Ni(H2PO2)2·6H2O (C2/c): calculated and measured properties

Volume. Calculations give 8.56 Å³/atom with r²SCAN+rVV10. Experiment gives 9.18 Å³/atom (293 K, diffraction).